Computed values

Task: estimate the PET-OMat-S (machine-learned potential) result for Mn3Pt (space group Pm-3n) (remark: not the ground state).
Answer: longitudinal speed of sound in a polycrystal 6.012 km/s, transverse speed of sound in a polycrystal 2.033 km/s and elastic Debye temperature 288.4 K

Q: What does PET-OMat-S (machine-learned potential) give for TiRu2Ga (space group Fm-3m) (same cell size and shape as TiCo2Ga)?
A: The longitudinal speed of sound in a polycrystal is 7.168 km/s, the transverse speed of sound in a polycrystal is 3.478 km/s and the elastic Debye temperature is 503.4 K.

Task: estimate the PET-OMAD-S (machine-learned potential) result for CaLaAuZn (space group F-43m).
Answer: longitudinal speed of sound in a polycrystal 3.483 km/s, transverse speed of sound in a polycrystal 1.855 km/s and elastic Debye temperature 212.7 K

Q: What does DFT-r2SCAN give for SrV2O4 (space group Cmcm)?
A: The longitudinal speed of sound in a polycrystal is 7.540 km/s, the transverse speed of sound in a polycrystal is 4.186 km/s and the elastic Debye temperature is 620.0 K.

Task: estimate the SevenNet-0 (machine-learned potential) result for NbSTe (space group F-43m) (remark: doubtful: the cell is unstable against strain in DFT).
Answer: longitudinal speed of sound in a polycrystal 2.904 km/s, transverse speed of sound in a polycrystal 1.224 km/s and elastic Debye temperature 141.2 K

Task: estimate the DFT-PBEsol result for WP (space group I41md).
Answer: longitudinal speed of sound in a polycrystal 5.853 km/s, transverse speed of sound in a polycrystal 3.159 km/s and elastic Debye temperature 432.7 K
Measurements on WP (Pnma) find a Debye temperature of 472 K (single crystal, calorimetric, low-temperature specific heat).

Task: estimate the DFT-PBEsol result for NaLi2AgI4 (space group Aem2).
Answer: longitudinal speed of sound in a polycrystal 2.354 km/s, transverse speed of sound in a polycrystal 0.942 km/s and elastic Debye temperature 97.29 K

Task: estimate the DFT-r2SCAN result for Pt3Ni3Cd2 (space group Pmmm).
Answer: longitudinal speed of sound in a polycrystal 4.340 km/s, transverse speed of sound in a polycrystal 2.120 km/s and elastic Debye temperature 290.6 K

Task: estimate the SevenNet-0 (machine-learned potential) result for Ru3Ga (space group Pm-3m) (same cell size and shape as Fe3Ga).
Answer: longitudinal speed of sound in a polycrystal 6.347 km/s, transverse speed of sound in a polycrystal 2.421 km/s and elastic Debye temperature 354.8 K

Q: What does DFT-r2SCAN give for Ru7Ni (space group Fm-3m)?
A: The longitudinal speed of sound in a polycrystal is 6.864 km/s, the transverse speed of sound in a polycrystal is 3.920 km/s and the elastic Debye temperature is 547.6 K.

Q: What does PET-OMat-S (machine-learned potential) give for CuHf (space group Pm-3m)?
A: The longitudinal speed of sound in a polycrystal is 3.700 km/s, the transverse speed of sound in a polycrystal is 1.563 km/s and the elastic Debye temperature is 205.0 K.

Q: What does DFT-PBEsol give for MnFeCo6 (space group Cmmm) (remark: doubtful)?
A: The longitudinal speed of sound in a polycrystal is 6.205 km/s, the transverse speed of sound in a polycrystal is 3.655 km/s and the elastic Debye temperature is 553.4 K.

Task: estimate the PET-OMAD-S (machine-learned potential) result for PdGa (space group Pm-3m).
Answer: longitudinal speed of sound in a polycrystal 4.293 km/s, transverse speed of sound in a polycrystal 1.772 km/s and elastic Debye temperature 245.6 K

Q: What does DFT-PBEsol give for BaSrZn6In (space group P-3m1) (ordered P-3m1 structure with 100% unlike-atom pairs)?
A: The longitudinal speed of sound in a polycrystal is 3.223 km/s, the transverse speed of sound in a polycrystal is 1.435 km/s and the elastic Debye temperature is 174.1 K.

Q: What does DFT-r2SCAN give for HfMoNb (space group P3m1)?
A: The longitudinal speed of sound in a polycrystal is 4.547 km/s, the transverse speed of sound in a polycrystal is 2.018 km/s and the elastic Debye temperature is 257.6 K.

Q: What does BLYP give for LiLuRhSb (space group F-43m)?
A: The longitudinal speed of sound in a polycrystal is 3.903 km/s, the transverse speed of sound in a polycrystal is 2.019 km/s and the elastic Debye temperature is 253.3 K.